DFT results

formula, space group, case, functional, remark, result, measured
V3InO6, R3, -, PW91, -, largest spin moment on one atom 1.210 μB, -
CoBr2, -, "sheet, +2.4% uniaxial strain along a shortest lattice vector", hybrid DFT (HSE06), -, largest spin moment on one atom 2.625 μB, -
VMoO5, -, "2D form, uniaxially strained in-plane by +2%, normal to a shortest lattice vector, remaining dimensions unchanged", DFT (r2SCAN), doubtful, largest spin moment on one atom 0.622 μB, -
cubic Sr2NiWO6, Fm-3m, -2.4% (111) biaxial strain, DFT (LDA), -, largest spin moment on one atom 1.535 μB, "Sr2NiWO6 (I4/m): ordered moment 1.9 μB (for Ni, give or take 0.2, at 1.5 K, by neutron diffraction, on a powder)"
CoSn2As2O10, P2_1/c, -, DFT (r2SCAN), -, largest spin moment on one atom 2.700 μB, -
Cd2MnZnS4, Cm, -, DFT (r2SCAN), -, largest spin moment on one atom 4.305 μB, -
Ti2NiB2, Cmcm, -, DFT (PBE), -, largest spin moment on one atom 0.000 μB, -
TiVO3, R3c, -1% (10-10) biaxial strain, DFT (PBE), -, "largest spin moment on one atom 1.796 μB; energy relative to the unstrained cell 2.139 meV/atom; mean in-plane stress, positive in tension -3.075 GPa", -